| compound | space group | system | theory | remark | result | experiment |
|---|---|---|---|---|---|---|
| In4Se3 | #58 | - | BEEF-vdW | - | cell parameter a 12.725 Å; cell length b 16.068 Å; length of lattice vector c 4.191 Å | a = 15.287, b = 12.306, c = 4.08 Å (powder X-ray diffraction, on the paper's own axes) |
| zinc-blende InP | - | - | PBE0 | - | volume per atom 26 Å^3/atom | volume = 25.27 Å³/atom (diffraction) |
| PdGa | #198 | - | r2SCANh | - | volume per atom 15 Å^3/atom | volume = 14.68 Å³/atom (295 K, diffraction) |
| B1 RbCl | - | on the r2SCAN+rVV10 structure | G₀W₀@r2SCAN | - | calculated Eg (direct) 8.32 eV | band gap = 8.3 eV |
| MoBr3 | #59 | - | revPBE | it relaxed far from the starting structure | cell parameter a 6.200 Å; cell length b 15.351 Å; length of lattice vector c 8.900 Å | a = 6.077, b = 11.442, c = 6.605 Å (X-ray diffraction, on the paper's own axes) |
| Fe2Mo3O8 | #186 | - | HSEsol | in its own antiferromagnetic order | magnetization M 0.0 μ_B/atom | - |
| Ba6Ge25 clathrate | - | - | revPBE | - | longitudinal sound velocity 3.32 km s⁻¹; transverse sound speed cT 1.85 km s⁻¹; Debye temperature TD 205 K | Debye temperature = 255 K (clathrate type-IX) |
| rock-salt YbP | - | - | PBE+D3 | - | cell parameter a 5.527 Å | a = 5.555 Å (NaCl type) |